Computed values

Hf₃SeS₅ (#157) was studied in PBE+D3(BJ), where its computed E_g equals 0.74 eV. As measured, Hf3SeS5 (alloy, P-3m1) has a band gap of 1.73 eV (300 K, optical absorption edge).
A nanosheet of Bi₂Sb₂S₃Te₃ (#12) (2-layer) was studied in HSE06@PBE, where its computed E_g equals 0.90 eV.
Within HSE06@PBE, a (110)-oriented film of SrF₂ (ca. 8 Å thick, outermost strontium exchanged for barium) is found to have a computed E_g of 7.20 eV.
The (001) surface of orthorhombic ZnAs (3.8 Å slab) was studied in HSE06@PBE, where its computed E_g equals 1.60 eV. In experiments on bulk ZnAs (Pbca), the band gap is 0.9 eV (diffuse reflectance).
A (110)-oriented film of GeNiSi (ca. 8 Å thick, outermost silicon exchanged for vanadium) was studied in DFT (PBEsol), where its computed E_g equals 0.00 eV.
The (100) surface of NaLiAl₂Se₄ (#20) (9.1 Å slab) was studied in r²SCAN+rVV10, where its computed E_g equals 1.39 eV.
Within DFT (LDA), the (101̄0) surface of NiAs-type VP (10.9 Å slab) is found to have a computed E_g of 0.00 eV.
Within hybrid DFT (HSE06), a nanosheet of BP (#194) (thickness 1 layer) is found to have a computed E_g of 1.38 eV. Experimentally, bulk BP (zinc blende, F-43m) has a band gap of 2.0 eV.